Calculated properties

[DFT-PBEsol] Ba2LaZrO6 [C2/m, no. 12], uniaxial strain ∥ [010]: -0.8%: volume = 16.3 Å³ per atom
[DFT-HSE06] Pd9CdIn2 [P-3m1]: volume = 16.0 Å³ per atom
[DFT-r2SCAN] ordered KNa0.5Li0.5Se [P-4m2, no. 115]: volume = 26.8 Å³ per atom
[DFT-PBEsol] HfSi2GeO8 [Cmm2, no. 35], under 1.5 GPa: volume = 9.3 Å³ per atom
[MS-B86bl] MgZnAl [I4mm, no. 107]: volume = 17.5 Å³ per atom
[PET-MAD-S 1.6 (machine-learned potential)] LaLuIr4B4N2 [Cmmm, no. 65]: volume = 12.5 Å³ per atom
[DFT (LDA)] LaAgSb [P63/mmc, no. 194]: volume = 25.0 Å³ per atom
[PET-OMat-S (machine-learned potential)] Al2B6N5P3 [P3m1, no. 156]: volume = 9.4 Å³ per atom
[DFT-HSE06] SnHf3CGe3 [P3m1]: volume = 24.9 Å³ per atom
[DFT-HSE06] cubic RbBH4 [F-43m, no. 216]: volume = 14.1 Å³ per atom
[vdW-DF-cx] hexagonal Y2O2S [P-3m1]: volume = 16.2 Å³ per atom
[PET-OMat-S (machine-learned potential)] LiAg2SbS4 [I-4, no. 82], uniaxial strain ∥ [110]: -0.5%: volume = 23.8 Å³ per atom
[rigid-ion Morse (force field)] rutile SnO2 [P42/mnm], +1% biaxial strain in the (100) plane: volume = 12.1 Å³ per atom [measured: unstrained SnO2 (P42/mnm): volume = 11.91 Å³/atom (diffraction)]
[DFT (LDA)] Co2PtNiSi2 [P-4m2, no. 115]: volume = 12.5 Å³ per atom
[PET-OMat-S (machine-learned potential)] ordered Cd0.75Hg0.25S0.75Se0.25 [R3m, no. 160]: volume = 27.3 Å³ per atom
[DFT-HSE06] γ′-Ni3Al [Pm-3m], +0.8% biaxial strain in the (001) plane: volume = 11.2 Å³ per atom
[DFT (LDA)] LiAgSe [F-43m]: volume = 18.4 Å³ per atom
[DFT-PBEsol] CaScCu2Al2 [P-3m1, no. 164]: volume = 18.7 Å³ per atom
[DFT-PBEsol] BaScCuTe3 [Cmcm, no. 63]: volume = 28.1 Å³ per atom
[DFT-r2SCAN] RbPtO6Cl [P312, no. 149]: volume = 14.6 Å³ per atom
[r2SCAN+SOC] Ti6CN5 [P-3m1]: volume = 9.6 Å³ per atom
[MACE-MPA-0+D3(BJ) (machine-learned potential)] YBiO2I2 [P4mm, no. 99], +3% isotropic strain within the (001) plane: volume = 24.8 Å³ per atom
[DFT (LDA)] Zr3IrNi2Zn3 [P-62m, no. 189]: volume = 15.2 Å³ per atom
[r2SCAN0] Ba2MgS2BrCl [I4mm, no. 107]: volume = 28.4 Å³ per atom